Simulation summary

We ran MACE-MPA-0 (machine-learned potential) on SnSi2O6 (space group C2) (-1.5% uniaxial strain along [100]) and found that its cell volume per atom is 15 Å3/atom. When Sn2PbSi (space group No. 25) (under biaxial strain of +0.75% in the (001) plane) is calculated with DFT-PBE, the lattice parameter a is 4.554 Å, the b-axis length is 4.622 Å, the cell parameter along the c axis is 6.486 Å, the D_calc is 5.749 g/cm3, the nearest-neighbor distance averaged over all atoms is 2.756 Å and the shortest Si–neighbor distance in the first coordination shell is 2.699 Å. We ran DFT-PBE on VRuO4 (space group No. 65) (-2.4% [001] uniaxial strain) and found that its DOS(EF) is 0.562 states/eV per atom, its E_strain is 4.746 meV atom⁻¹ and its σ (uniaxial, tension positive) is -6.599 GPa. We ran DFT (LDA) on L10 NiFe (space group P4/mmm) (remark: doubtful) and found that its average Fermi velocity is 4.072 10⁵ m/s. When Al2AsSb (space group P3m1) is calculated with DFT-PBE (remark: without LO-TO splitting), the highest phonon wavenumber at q = 0 (without LO–TO splitting) is 344 cm-1. We ran revPBE+D3(BJ) on hexagonal Li3Sb (space group P63/mmc) (on the lattice of Li3Bi) and found that its theoretical minimum vertical band gap is 2.050 eV. As measured, Li3Sb (Fm-3m) has a smallest direct gap of 3.1 eV (film, optical). When PtPdSi2 (space group P21/m) (-3% biaxial strain in the (010) plane, other dimensions held) is calculated with DFT-PBEsol, the nearest-neighbor distance averaged over all atoms is 2.393 Å, the shortest Pd–neighbor distance in the first coordination shell is 2.384 Å and the longest Pd–X distance (X = first-shell neighbor) is 2.794 Å. We ran DFT-PBEsol on CoCu (space group Pmm2) (+1.5% biaxial strain in the (001) plane) and found that its lattice parameter a is 2.510 Å, its b-axis length is 3.605 Å, its cell parameter along the c axis is 7.386 Å, its D_calc is 9.130 g/cm3, its nearest-neighbor distance averaged over all atoms is 2.427 Å and its shortest Cu–neighbor distance in the first coordination shell is 2.410 Å. When NbP (space group No. 187) is calculated with DFT-PBEsol, the cell volume per atom is 16 Å3/atom. When cubic Cs2AgInBr6 is calculated with DFT-PBE, the bulk modulus K is 22 GPa. We ran rVV10 on AsSb3 (space group No. 8) (under biaxial strain of -1% in the (100) plane) and found that its longest As–X distance (X = first-shell neighbor) is 2.777 Å. We ran DFT-r2SCAN on wurtzite BN (+3% [0001] uniaxial strain) and found that its theoretical minimum vertical band gap is 8.077 eV. Experiment gives BN (hexagonal (layered), P63/mmc) a smallest direct gap of 6.42 eV (film, 300 K, photocurrent excitation spectroscopy).